Cs2PuBr6 (Fm-3m): calculated and measured properties

Formation energy. In the lab it is -1698 kJ/mol, or -1.955 eV/atom (formation enthalpy, 298.15 K, selected value of the NEA critical review). Calculations give -1.885 eV/atom with r2SCAN+rVV10 and -1.897 eV/atom with r2SCAN+U.